Calculated properties

rev-vdW-DF2 gives Cd2SeTe (P4/nmm) (started as P4/nmm) a density of states within about 0.2 eV of the Fermi energy of 0.350 states/eV per atom.

PBE+D3 predicts that HgCdSe2 (P3m1, trigonal) (fixed HgZnSe2 cell) has a minimum optical phonon frequency ω_min at the Γ point (imaginary modes negative) of -26.16 cm⁻¹.

DFT-PBE gives 4H-carborundum (P6_3mc, hexagonal) ((0001) in-plane biaxial strain of +1.2%) a relative change in the (0001) interplanar spacing of -0.223 %.

DFT-r2SCAN predicts that ZrSeS (P3m1, trigonal) (fixed SnSeS cell) has an average electron effective mass of 0.67 m_e.

optB88-vdW predicts that Ti4Si3Ge (P2/m) (+2.4% biaxial strain in the (001) plane, other dimensions held) has a density of states within about 0.2 eV of the Fermi energy of 0.545 states/eV per atom.

MACE-MPA-0 (machine-learned potential) predicts that YScIn2N4 (R-3m, rhombohedral) (remark: without LO-TO splitting) has a top zone-centre optical mode of 491 cm⁻¹.

DFT-PBE gives Mg2ZrTiO6 (I4/m, tetragonal) (remark: doubtful) a hole effective mass (harmonic mean over directions) of 0.757 m_e.

DFT-PBE gives SiO2 (P6222) a ΔE relative to C2221 of 9.43 meV atom⁻¹.

PET-MAD-S 1.6 (machine-learned potential) predicts that NaCuSe (P4/nmm, tetragonal) (uniaxial strain ε = +2.4% along [110]) (remark: without LO-TO splitting) has a top zone-centre optical mode of 194 cm⁻¹.

DFT (LDA) gives HfSiO4 (F-43m) (+2% biaxial strain in the (111) plane, other dimensions held) an average electron effective mass of 0.65 m_e.

PBE+D3(BJ) predicts that In8Te3Se3S2 (P3m1, trigonal) (uniaxial strain ε = -2.4% along [1-100]) has an average volume per atom of 30.5 Å3/atom.

MACE-MPA-0 (machine-learned potential) gives KLaRu2O6 (I-42m, tetragonal) an average volume per atom of 12.5 Å3/atom.

LAK gives Li2O (Fm-3m) (-2% biaxial strain in the (111) plane) (remark: doubtful: the cell isn't fully relaxed; without LO-TO splitting) a top zone-centre optical mode of 638 cm⁻¹. When unstrained Li2O (antifluorite, Fm-3m) is measured, the highest zone-centre phonon is 520 cm⁻¹ (powder, Raman spectroscopy).

HSE06@PBE predicts that CuPt-ordered GaAlAs2 (R3m) (at 0.5 GPa) has a computed minimum direct energy gap of 1.430 eV.

DFT-PBEsol gives HgIn (R-3m, rhombohedral) ((0001) in-plane biaxial strain of +2.4%) a minimum optical phonon frequency ω_min at the Γ point (imaginary modes negative) of 67.33 cm⁻¹.

DFT-PBE predicts that Sc5GaN6 (P4/mmm, tetragonal) (remark: doubtful: the gap is so narrow that the bands may be crossed or inverted) has a computed minimum direct energy gap of 0.091 eV.